Simulation summary

When a (010)-oriented Cu$_4$Y$_3$Zn$_2$ surface in #12 (film 6.4 angstroms in thickness) is calculated with DFT (PBEsol), the work function is 3.7 eV.

We ran DFT (PBEsol) on HgPb$_2$S$_6$Sn$_3$ in #1 and found that its lattice constant a is 4.114 Å, its lattice constant b is 8.320 Å and its lattice constant c is 9.076 Å.

We ran r2SCAN+D4 on a (100)-oriented Cd$_5$S$_3$Se$_2$ surface in #44 (film 8.4 angstroms in thickness) and found that its ionization energy is 6.1 eV.

We ran SevenNet-l3i5+D3(BJ) (machine-learned potential) on selenium-site tin in cinnabar-type mercury selenide in #154 (1 in every 12 substituted) and found that its substitution energy is 0.7 eV.

When a (0001)-oriented Co$_3$Ti$_4$ surface in #176 (film 6.3 angstroms in thickness) is calculated with vdW-DF-cx (remark: doubtful: it includes the strain energy of another functional's geometry), the surface energy is 2.5 J/m2.

We ran HSEsol on a (100)-oriented MgSe$_2$Zn surface in #31 (film 6.1 angstroms in thickness) and found that its electron affinity is 3.2 eV.

When β-tungsten diphosphide is calculated with MN12-L, the density of states within about 0.4 eV of the Fermi level is 0.174 states/eV per atom.

When calcium-site hafnium (next to 4 As and 6 Pt) in AsCaPt in #26 (1 in every 8 substituted) is calculated with WC (remark: doubtful: it includes the strain energy of another functional's geometry), the substitution energy is 0.9 eV.

We ran DFT (PBEsol) on zinc-site manganese in kesterite CZTS (1 in every 4 substituted) and found that its net spin moment of the cell is 4.961 μB and its largest spin moment on one atom is 3.959 μB.

We ran HSEsol on BiCaLi in #62 and found that its computed band gap is 1.0 eV.

When a thin (10$\bar{1}$0)-oriented layer of CaSn$_2$ (~12 Å thick) is calculated with HSEsol (remark: doubtful), the work function is 4.6 eV.

We ran r2SCAN+rVV10 on sodium-site magnesium in sodium hexafluorostannate in #162 (1 in every 6 substituted) and found that its computed widest gap near the Fermi level is 5.380 eV and its computed gap between filled and empty levels is 0.000 eV.

When 1T-vanadium diselenide is calculated with OFR2, the net moment is 0.4 μB/atom.

We ran DFT (r2SCAN) on a neutral titanium vacancy defect in CoGe$_2$Ti in #129 (32 atoms/cell) and found that its mean outward shift of the defect site's first shell of neighbours is -0.039 Å and its largest shift of a host atom is 0.106 Å.

When magnesium-site lithium in MgO$_8$Si$_2$Zn$_3$ in #44 (1 in every 4 substituted) is calculated with hybrid DFT (HSE06), the substitution energy is 3.5 eV.

We ran SevenNet-0 (machine-learned potential) on a neutral silver vacancy defect in AgInNi$_4$ in #216 (24-atom cell, chemical potentials of the pure elements) (remark: not the ground state) and found that its defect formation energy is 0.8 eV.

We ran DFT (r2SCAN) on AsBiSe in #62 and found that its computed band gap is 0.0 eV.

We ran DFT (r2SCAN) on Bi$_5$Sb$_3$Sc$_{10}$Te$_2$ in #38 and found that its mean distance from Sb to its 6 nearest neighbours is 2.961 Å.

When Ba$_2$Bi$_2$S$_5$ in #12 is calculated with DFT (r2SCAN), the mean electron mass is 0.37 m_e.

When a (110)-oriented Fe$_5$Si$_4$W surface in #123 (film 3.8 angstroms in thickness) is calculated with DFT (r2SCAN), the density of states within about 0.2 eV of the Fermi level is 0.802 states/eV per atom, the spin polarisation near the Fermi level is -47.06 % and the largest spin moment on one atom is 2.452 μB.

We ran hybrid DFT (HSE06) on a (100)-oriented NbPd$_4$Pt surface in #65 (film 7.8 angstroms in thickness) and found that its density of states within about 0.2 eV of the Fermi level is 0.382 states/eV per atom.

We ran AM05 on a neutral Sb-on-Ga antisite (next to 2 As and 2 Sb) in In2Ga2As3Sb in Pmm2 (32-atom cell, from the pure elements) (remark: doubtful: it includes the strain energy of another functional's geometry) and found that its defect formation energy is 1.7 eV.

When arsenic-site antimony in As$_2$Ge$_2$Te$_5$ in #164 (1 in every 8 substituted) is calculated with PET-OMAD-S (machine-learned potential) (remark: doubtful: it includes the strain energy of another functional's geometry), the substitution energy is -0.2 eV.

Experiment gives undoped MgGeO3 (Pbca) an optical gap of 5.68 eV (polycrystal, 295 K, diffuse reflectance). When germanium-site gold in CaIrO3-type magnesium metagermanate (1 in every 6 substituted) is calculated with M05, the computed widest gap near the Fermi level is 2.458 eV, the computed gap between filled and empty levels is 2.458 eV, the net spin moment of the cell is 1 μB and the largest spin moment on one atom is 0.455 μB.